DFT results

| Crystal | Space group | System | Theory | Volume [Å³ per atom] | experiment |
|---|---|---|---|---|---|
| C5H4N2O2 | P2_1/m | at 4 GPa | rVV10 | 8.3 | C5H4N2O2 (P21/m) at ambient pressure: volume = 10.17 Å³/atom (293 K, diffraction) |